{"compound": "Ga2MnWO8", "space_group": "Cmmm", "system": "neutral native oxygen interstitial, 24-atom cell", "method": "SOGGA11-X", "theoretical widest gap near the Fermi level [eV]": 4.312, "theoretical gap between filled and empty levels [eV]": 4.312, "net spin moment of the cell [μB]": 6, "largest spin moment on one atom [μB]": 3.002}
{"compound": "BeCd4Te5", "space_group": "I-4", "method": "PBEsol+D3(BJ)", "theoretical widest gap near the Fermi level [eV]": 0.990, "theoretical gap between filled and empty levels [eV]": 0.990}
{"compound": "FrLiHgSe2", "space_group": "I-4m2", "method": "HSE", "theoretical widest gap near the Fermi level [eV]": 1.602, "theoretical gap between filled and empty levels [eV]": 1.602}
{"compound": "ordered ReS0.5Se0.5Te", "system": "polonium incorporated on the sulfur sublattice in a sheet, 1 in 6", "method": "HISS", "remark": "doubtful: the cell isn't fully relaxed", "theoretical widest gap near the Fermi level [eV]": 1.865, "theoretical gap between filled and empty levels [eV]": 1.865}
{"compound": "In7GaAsSb7", "space_group": "Cm", "method": "LC-ωPBE", "theoretical widest gap near the Fermi level [eV]": 3.874, "theoretical gap between filled and empty levels [eV]": 3.874}
{"compound": "Mo4S5Te3", "space_group": "Pm", "method": "DD-PBE0", "theoretical widest gap near the Fermi level [eV]": 0.888, "theoretical gap between filled and empty levels [eV]": 0.888}
{"compound": "Cs6Na2Pb7Sb", "space_group": "P1", "system": "far pair", "method": "HSE", "theoretical widest gap near the Fermi level [eV]": 0.320, "theoretical gap between filled and empty levels [eV]": 0.000}
{"compound": "ordered YSc1.5In0.5N3", "space_group": "P2/m", "system": "arsenic incorporated on the nitrogen sublattice (next to 4 Sc and 2 Y), 1 in 12", "method": "HISS", "theoretical widest gap near the Fermi level [eV]": 1.374, "theoretical gap between filled and empty levels [eV]": 1.374}
{"compound": "Ga3P2As", "space_group": "P63mc", "system": "mercury incorporated on the gallium sublattice (next to 1 As and 3 P), 1 in 24", "method": "r2SCAN+D3(BJ)-ATM", "remark": "doubtful: the moment doesn't fit the electron count, so bands are partly filled on this k-mesh", "theoretical widest gap near the Fermi level [eV]": 1.180, "theoretical gap between filled and empty levels [eV]": 0.000}
{"compound": "ordered PbS0.5Se0.5", "space_group": "Cm", "system": "neutral sulfur-site vacancy (site 2 of 3), 36-atom cell", "measured": "undoped PbS0.5Se0.5 (alloy, Fm-3m): band gap 0.33 eV (300 K)", "method": "r²SCAN", "theoretical widest gap near the Fermi level [eV]": 0.361, "theoretical gap between filled and empty levels [eV]": 0.361}
{"compound": "Sr2Bi2O7", "space_group": "Imma", "system": "barium incorporated on the strontium sublattice (site 1 of 2), 1 in 8", "method": "revPBE0+SOC", "theoretical widest gap near the Fermi level [eV]": 2.390, "theoretical gap between filled and empty levels [eV]": 2.390}
{"compound": "ordered Ga0.625Al0.375Te0.125Se0.875", "space_group": "P3m1", "method": "r2SCAN+D3(BJ)", "theoretical widest gap near the Fermi level [eV]": 0.843, "theoretical gap between filled and empty levels [eV]": 0.843}
{"compound": "caesium tellurite (Cs2TeO3)", "space_group": "P3", "system": "bismuth incorporated on the tellurium sublattice, 1 in 6", "method": "HSE", "theoretical widest gap near the Fermi level [eV]": 3.031, "theoretical gap between filled and empty levels [eV]": 1.705, "net spin moment of the cell [μB]": 1, "largest spin moment on one atom [μB]": 0.243}
{"compound": "ordered Ba0.5Sr0.5SnSe2", "space_group": "P2/m", "method": "DD-r2SCANH", "theoretical widest gap near the Fermi level [eV]": 1.787, "theoretical gap between filled and empty levels [eV]": 1.787}
{"compound": "cubic indium digermanate", "system": "lithium incorporated on the germanium sublattice, 1 in 8", "measured": "undoped In2Ge2O7 (C2/m): band gap 4.43 eV", "method": "r2SCAN+rVV10", "theoretical widest gap near the Fermi level [eV]": 1.632, "theoretical gap between filled and empty levels [eV]": 0.000}
{"compound": "PbSn2SSe2", "space_group": "I4/mmm", "system": "neutral S vacancy, 30-atom cell", "method": "HSE", "theoretical widest gap near the Fermi level [eV]": 0.284, "theoretical gap between filled and empty levels [eV]": 0.284}
{"compound": "Cd2HgS2Te", "space_group": "Imm2", "system": "neutral S-on-Te antisite, 30-atom cell", "method": "mBEEF", "theoretical widest gap near the Fermi level [eV]": 0.605, "theoretical gap between filled and empty levels [eV]": 0.605}
{"compound": "B20 ruthenium monosilicide", "measured": "band gap 0.26 eV (electrical transport)", "method": "M08-SO", "theoretical widest gap near the Fermi level [eV]": 3.314, "theoretical gap between filled and empty levels [eV]": 3.314}
{"compound": "ordered In0.4Ga0.2Al0.4N", "space_group": "I-4m2", "system": "neutral aluminum-site vacancy, 50-atom cell", "method": "r²SCAN", "theoretical widest gap near the Fermi level [eV]": 0.363, "theoretical gap between filled and empty levels [eV]": 0.363}
{"compound": "ordered GaTe0.375Se0.5S0.125", "space_group": "P1", "system": "arsenic incorporated on the tellurium sublattice (site 1 of 3), 1 in 6", "method": "PBE0", "theoretical widest gap near the Fermi level [eV]": 0.802, "theoretical gap between filled and empty levels [eV]": 0.000}
{"compound": "LaScTl2Se4", "space_group": "P2/m", "system": "hafnium incorporated on the scandium sublattice, 1 in 4", "method": "HSE", "theoretical widest gap near the Fermi level [eV]": 1.370, "theoretical gap between filled and empty levels [eV]": 0.000}
{"compound": "Pb7S3Se4", "space_group": "Cm", "system": "chlorine incorporated on the sulfur sublattice (site 2 of 3), 1 in 9", "method": "HSE", "theoretical widest gap near the Fermi level [eV]": 0.737, "theoretical gap between filled and empty levels [eV]": 0.000}
{"compound": "eulytite (bismuth orthosilicate)", "measured": "optical gap 4.35 eV (single crystal, transmission cut-off wavelength)", "method": "r2SCAN+rVV10", "theoretical widest gap near the Fermi level [eV]": 4.533, "theoretical gap between filled and empty levels [eV]": 4.533}
{"compound": "Ag3InAl2Se6", "space_group": "I-4", "system": "cadmium incorporated on the aluminum sublattice (site 3 of 3), 1 in 4", "method": "HSE", "theoretical widest gap near the Fermi level [eV]": 1.557, "theoretical gap between filled and empty levels [eV]": 0.000}
{"compound": "In2PbF4", "system": "neutral lead-site vacancy in a sheet, 28-atom cell", "method": "vdW-DF2", "theoretical widest gap near the Fermi level [eV]": 2.408, "theoretical gap between filled and empty levels [eV]": 0.000}
{"compound": "RuAsP", "space_group": "P2/m", "system": "neutral As vacancy, 24-atom cell", "measured": "undoped RuAsP (phase not stated): optical gap 0.8 eV (298 K, approximate, sintered powder, diffuse reflectance)", "method": "HSE", "theoretical widest gap near the Fermi level [eV]": 0.358, "theoretical gap between filled and empty levels [eV]": 0.000}
{"compound": "CsLaSTe", "space_group": "R3m", "method": "DSH", "theoretical widest gap near the Fermi level [eV]": 3.006, "theoretical gap between filled and empty levels [eV]": 3.006}
{"compound": "Mo3VTe8", "space_group": "P-6m2", "system": "neutral Te vacancy (site 3 of 4), 36-atom cell", "method": "HSE", "theoretical widest gap near the Fermi level [eV]": 0.308, "theoretical gap between filled and empty levels [eV]": 0.308, "net spin moment of the cell [μB]": 5, "largest spin moment on one atom [μB]": 1.505}
{"compound": "ordered GeS0.5Se0.5", "space_group": "Pmn21", "system": "chlorine incorporated on the sulfur sublattice, 12.5% Cl", "measured": "undoped GeS0.5Se0.5 (alloy, Pnma): band gap 1.38 eV (polarised absorption and photoreflectance)", "method": "r2SCAN+rVV10", "theoretical widest gap near the Fermi level [eV]": 0.955, "theoretical gap between filled and empty levels [eV]": 0.000}
{"compound": "low cristobalite (silicon dioxide)", "system": "platinum incorporated on the silicon sublattice, 1 in 8", "measured": "undoped SiO2 (quartz, P3121): band gap 9.0 eV (approximate)", "method": "TASK", "theoretical widest gap near the Fermi level [eV]": 3.031, "theoretical gap between filled and empty levels [eV]": 0.363}
{"compound": "ordered Mg0.5Cd0.5S0.5Se0.5", "space_group": "Cm", "system": "copper incorporated on the magnesium sublattice (next to 1 S and 3 Se), 1 in 8", "method": "BEEF-vdW", "remark": "doubtful: the moment doesn't fit the electron count, so bands are partly filled on this k-mesh", "theoretical widest gap near the Fermi level [eV]": 1.296, "theoretical gap between filled and empty levels [eV]": 0.000}
{"compound": "ordered Cd0.75Zn0.25Se", "space_group": "P-43m", "system": "neutral zinc antisite on the cadmium site, 32-atom cell", "method": "r²SCAN", "theoretical widest gap near the Fermi level [eV]": 1.161, "theoretical gap between filled and empty levels [eV]": 1.161}